Cu3SbSe4 (No. 121) by r²SCAN-L => E_f -0.20 eV/atom [observed: formation enthalpy -0.231 eV per atom (at 298 K, by electromotive force measurements)]